formula & space group & system & functional & volume per atom [Å³/atom] & measured \\
\hline
Y$_2$RuNi & P4/mmm & - & r2SCAN & 19 & - \\
Rb2AuF & R-3m & - & PBEsol & 29 & - \\
Au$_4$In$_7$Pd & P-43m & - & r2SCAN & 23 & - \\
Ag$_2$ScBSe$_4$ & I-4 & - & PBEsol & 22 & - \\
SbN$_2$F$_5$ & Immm & - & r2SCAN+D3(BJ) & 17 & - \\
C40 VSi2 & P6422 & - & SCAN+rVV10 & 12 & volume 12.82 Å³/atom (diffraction) \\
YRuSi & P4/nmm & - & LDA & 18 & - \\
ZrTi$_2$VGe$_2$ & P4mm & - & r2SCAN & 17 & - \\
Zr3Cu4Si2 & P-62m & - & HSE06 & 16 & volume 15.55 Å³/atom (diffraction) \\
AgInSeS & I2$_1$2$_1$2$_1$ & - & LDA & 25 & - \\
AlB2-type TiB2 & P6/mmm & -0.75% uniaxial strain along [11-20] & CHGNet 0.3.0 (machine-learned potential) & 9 & unstrained TiB2 (P6/mmm): volume 8.59 Å³/atom (diffraction) \\
Au$_2$AgZn & P4/mmm & under 6 GPa pressure & PBEsol & 15 & - \\
Ba$_2$LaSbO$_6$ & R-3 & - & vdW-DF & 17 & - \\
Pt$_5$Ag$_3$ & R-3m & - & r2SCAN & 16 & - \\
LaYSbBi & Cm & - & r2SCAN & 33 & - \\
ZrSn$_2$S$_3$Se$_3$ & P3m1 & -0.75% [11-20] uniaxial strain & SCAN+rVV10 & 25 & - \\